Calculations on the manganese iron germanide MnFeGe (space group P6<sub>3</sub>/mmc) (pressurized to 6 GPa) with PBEsol+DMFT yield a largest long-lived d-shell local moment in the paramagnetic state of 2.509 μB and a largest instantaneous d-electron local moment of 2.916 μB.

Calculations on Mn<sub>7</sub>Ru intermetallic (space group Im-3m) with MACE-MPA-0 (machine-learned potential) yield a lowest zone-center optical phonon frequency (negative if imaginary) of -41.24 1/cm.

With LDA, we obtain for the hafnium zirconium titanium selenide HfZrTiSe<sub>6</sub> (space group Cm) (remark: doubtful: it includes the strain energy of another functional's geometry) a formation energy of -1.31 eV/atom.

Calculations on Hf<sub>2</sub>Rh<sub>2</sub>Zn intermetallic (space group Immm) with vdW-DF-C09 (remark: doubtful: it includes the strain energy of another functional's geometry) yield a formation energy of -0.66 eV/atom.

With HSE06, we obtain for the barium manganese molybdenum oxide Ba<sub>2</sub>MnMoO<sub>6</sub> (space group Fm-3m) (pressurized to 10 GPa) a highest spin moment of any atom of 4.482 μB. As measured, Ba2MnMoO6 (cubic rock-salt-ordered double perovskite, Fm-3m) at ambient pressure has an ordered moment of 4.04 μB (powder, for Mn, neutron diffraction).

With r2SCAN, we obtain for Nb<sub>3</sub>Ru<sub>4</sub>In intermetallic (space group R-3m) ((0001) in-plane biaxial strain of -0.75%) a volume per atom of 15.8 Å^3/atom.

Calculations on SrCaPd2Al4Si2 (space group C2) with PET-OMAD-S (machine-learned potential) yield a Hill shear modulus of 44.45 GPa, an aggregate Young's modulus Y (VRH) of 112.9 GPa, a ν<sub>H</sub> of 0.270, a v<sub>L</sub> (polycrystal) of 5.607 km s⁻¹, an aggregate shear-wave velocity V<sub>S</sub> of 3.146 km s⁻¹ and a Debye temperature derived from elastic moduli of 393.0 K.

With r2SCAN+rVV10, we obtain for C<sub>22</sub>Cl<sub>14</sub> (space group C2/m) a formation energy of 0.02 eV/atom.